CaC2-type BaO2 was studied in HSE06, where its calculated band gap Eg equals 3.82 eV. Within r²SCAN, YTa3O6 in P-62m is found to have a mass density of 9.51 g/cm^3, a formation energy with respect to competing phases of 47 meV per atom and an atomisation energy per atom of 7.47 eV per atom. Within r²SCAN, Ni2CuAl in I4/mmm is found to have an E_form of -0.38 eV per atom. As measured, Ni2CuAl (alloy, Pm-3m) has a formation enthalpy of -155.6 kJ/mol (high-temperature direct reaction calorimetry). VMn2Co3Ge3 in Ima2 was studied in r²SCAN, where its magnetization M equals 1.29 Bohr magnetons per atom.